First-principles data

r2SCAN+D3(BJ) run on AsSb in Fm-3m finished: average volume per atom = 24 Å³ per atom; vs experimental value: AsSb (R-3m): volume 25.35 Å³/atom (diffraction)
PBEsol run on hexagonal ZnAl₂B₆ in P6/mmm, P6/mmm configuration, 50% heteroatomic pairs finished: average volume per atom = 9 Å³ per atom
r2SCAN run on monoclinic In₂Ga₃P₄As in Cm, under uniaxial strain of -2% in the [100] direction finished: average volume per atom = 23 Å³ per atom
PET-OMat-S (machine-learned potential) run on Pd7AlGe2 in I4/mmm finished: average volume per atom = 16 Å³ per atom